lead germanate in P3, No. 143 | vdW-DF3-opt2 | unit-cell edge length a: 10.270 Å | lattice parameter c: 10.737 Å [experimental value: a = 10.229, c = 10.663 Å (298 K, diffraction)]